Task: estimate the r2SCAN meta-GGA result for AgHSSr (P4/nmm).
Answer: density ρ 5.096 g/cm3, mean nearest-neighbor separation 2.582 angstrom, cell length a 4.068 angstrom, length of lattice vector c 8.998 angstrom and average H-site bond length (4 nearest neighbors) 2.474 angstrom

Q: What does DFT-LDA give for ordered AlP₀.₅As₀.₂₅Sb₀.₂₅ (Cm) (remark: doubtful)?
A: The electron band mass is 0.32 m₀.

Task: estimate the PET-OMAD-S (machine-learned potential) result for ordered TlGaSe₀.₅Te₁.₅ (Cmmm).
Answer: transverse acoustic velocity v_T in polycrystalline form 1.377 km s⁻¹ and θ_D from elastic constants 149.6 K

Task: estimate the DFT (PBE) result for NbW2Mo (Pm).
Answer: mean density of states in a window of roughly ±0.4 eV centred on E_F 0.448 states/eV per atom

Q: What does PET-MAD-S 1.6 (machine-learned potential) give for ordered In₀.₅Al₀.₅N (P3m1) (at p = 15 GPa)?
A: The atomic volume is 11.9 Å³/atom.

Q: What does r2SCAN meta-GGA give for F₂NbTe (P4/mmm) ((001) biaxial strain, ε = +2.4%)?
A: The mean density of states in a window of roughly ±0.2 eV centred on E_F is 0.653 states/eV per atom, the Fermi velocity averaged over the Fermi surface is 4.139 10⁵ m/s, the E_strained − E_unstrained is 16.39 meV/atom and the mean in-plane normal stress in the tension-positive convention is 4.877 GPa.

Task: estimate the DFT (PBE) result for indium aluminum oxide (InAlO₃) (P6₃/mmc).
Answer: computed direct band gap 2.488 eV

Q: What does DFT (PBE) give for Na12Au2CuAgO8 (Amm2) (-3% biaxial strain in the (001) plane, other dimensions held)?
A: The computed E_gap is 1.60 eV.

Q: What does r2SCAN meta-GGA give for cobalt platinum silicide (CoPtSi₂) (P4/mmm)?
A: The mean density of states in a window of roughly ±0.2 eV centred on E_F is 0.539 states/eV per atom and the Fermi velocity averaged over the Fermi surface is 5.570 10⁵ m/s.

Q: What does DFT (PBE) give for a two-dimensional crystal of Bi₂S₂Se?
A: The mean nearest-neighbor separation is 2.683 angstrom, the thickness excluding van der Waals radii is 3.232 angstrom, the cell length a is 4.075 angstrom, the unit-cell edge length b is 12.12 angstrom and the average Bi-site bond length (3 nearest neighbors) is 2.789 angstrom.

Q: What does SCAN give for ordered Ge₀.₂₅Si₀.₇₅O₂ (Pmmm) (uniaxial [001] strain of -1.5%)?
A: The hole conductivity effective mass (directional harmonic mean) is 1.248 m₀.

Q: What does DFT-LDA give for tin molybdenum sulfide (SnMoS₄) (P3m1) (remark: doubtful: it includes the strain energy of another functional's geometry)?
A: The formation enthalpy is -0.55 eV/atom.

In experiments on TiO2 (anatase, I41/amd), the smallest direct gap is 3.5 eV.
Q: What does HSE06 hybrid DFT give for titanium oxide (TiO₂) (Fd3̄m)?
A: The computed direct band gap is 5.033 eV.

Q: What does PBE+D3(BJ) give for ordered W₀.₅Mo₀.₅Se₁.₅Te₀.₅ (P3m1)?
A: The formation enthalpy is -0.51 eV/atom.

Task: estimate the DFT (PBEsol) result for Fe4O5 (Cmcm) (remark: not the ground state; doubtful: the average over energy may be far from the value at the Fermi level itself, and can even change the other way).
Answer: mean density of states in a window of roughly ±0.4 eV centred on E_F 0.732 states/eV per atom and spin polarization near E_F -51.61 %

Task: estimate the DFT (PBEsol) result for a two-dimensional crystal of ordered Al₀.₆₂₅Ga₀.₃₇₅Te₀.₅Se₀.₅ (-1.6% in-plane biaxial strain).
Answer: mean nearest-neighbor separation 2.510 angstrom, thickness excluding van der Waals radii 5.052 angstrom, shortest Al–neighbor distance in the first coordination shell 2.459 angstrom and distance from Al to its farthest first-shell neighbor 2.614 angstrom

Task: estimate the DFT-LDA result for I₃O₉Sc (P6₃) (remark: doubtful).
Answer: hole conductivity effective mass (directional harmonic mean) 4.296 m₀

Task: estimate the PET-OMat-S (machine-learned potential) result for intermetallic Au₄Al₅Sn₃ (P4̄2m).
Answer: bulk modulus 81 GPa

Q: What does r2SCAN meta-GGA give for calcium zinc oxide (CaZnO₂) (R3̄m)?
A: The electron band mass is 0.36 m₀.

Task: estimate the DFT (PBEsol) result for bismuth aluminum oxide (BiAlO₃) (R32).
Answer: computed E_gap 1.19 eV

Task: estimate the MACE-MPA-0 (machine-learned potential) result for intermetallic Fe₂Au₃Ni₃ (P4̄m2).
Answer: lowest optical-branch frequency at the BZ center (negative for an imaginary mode) 66.31 cm⁻¹

Q: What does rev-vdW-DF2 give for SSeW (R3m)?
A: The bulk modulus is 55 GPa.

Q: What does r2SCAN+D3(BJ) give for ordered Hf₀.₆Zr₀.₄STe (P3m1) ((0001) biaxial strain, ε = +1%)?
A: The cell length a is 3.828 angstrom, the length of lattice vector c is 31.65 angstrom, the density ρ is 6.268 g/cm3, the mean nearest-neighbor separation is 2.689 angstrom, the shortest Te–neighbor distance in the first coordination shell is 2.853 angstrom and the distance from Te to its farthest first-shell neighbor is 2.913 angstrom.

Task: estimate the SevenNet-0+D3(BJ) (machine-learned potential) result for cesium silver bismuth bromide (Cs₂AgBiBr₆) (P4/mmm) (P4/mmm chemical order, 33% hetero-pairs).
Answer: atomic volume 37.0 Å³/atom

Task: estimate the DFT (PBE) result for GeHfN₄O₂Si₂ (P1).
Answer: density ρ 4.596 g/cm3, mean nearest-neighbor separation 1.726 angstrom, cell length a 5.161 angstrom, unit-cell edge length b 5.597 angstrom, length of lattice vector c 5.622 angstrom and average Hf-site bond length (4 nearest neighbors) 2.022 angstrom

Q: What does GFN1-xTB (tight binding) give for ordered Sn₀.₃₇₅Si₀.₁₂₅Ge₀.₅ (R3) ((0001) biaxial strain, ε = +2%)?
A: The atomic volume is 24.3 Å³/atom.

Task: estimate the rSCAN result for Fe (Im3̄m) (AFM, alternating (001) planes) (remark: doubtful: it includes the strain energy of another functional's geometry).
Answer: relative energy vs. the run started from ferromagnetic order 1001 meV per Fe atom

Q: What does DFT (PBE) give for Ge₂HfO₈Ta (C222)?
A: The mean density of states in a window of roughly ±0.4 eV centred on E_F is 0.177 states/eV per atom.

Q: What does HSEsol give for a two-dimensional crystal of GeS (-0.5% in-plane biaxial strain)?
A: The computed E_gap is 2.23 eV.

Experimentally, LuNiSb (F-43m) has a longitudinal speed of sound of 4.5 km/s (polycrystal, 295 K, ultrasonic pulse measurement) and a transverse speed of sound of 2.585 km/s (polycrystal, 295 K, ultrasonic pulse measurement).
Q: What does PET-OMat-S+D3(BJ) (machine-learned potential) give for half-Heusler LuNiSb?
A: The polycrystalline P-wave velocity is 4.457 km s⁻¹, the transverse acoustic velocity v_T in polycrystalline form is 2.670 km s⁻¹ and the θ_D from elastic constants is 325.8 K.

Task: estimate the DFT (PBEsol) result for intermetallic CoNiCu₂ (Imm2) (uniaxial [001] strain of +3%).
Answer: cell length a 2.436 angstrom, unit-cell edge length b 8.225 angstrom, length of lattice vector c 4.414 angstrom, density ρ 9.189 g/cm3, mean nearest-neighbor separation 2.436 angstrom and shortest Ni–neighbor distance in the first coordination shell 2.436 angstrom

Task: estimate the PET-MAD-S 1.6 (machine-learned potential) result for alpha-Si3N4 (P31c) (+1.6% uniaxial strain along [11-20]).
Answer: E_strained − E_unstrained 2.850 meV/atom and uniaxial stress (+ tensile, − compressive) 5.467 GPa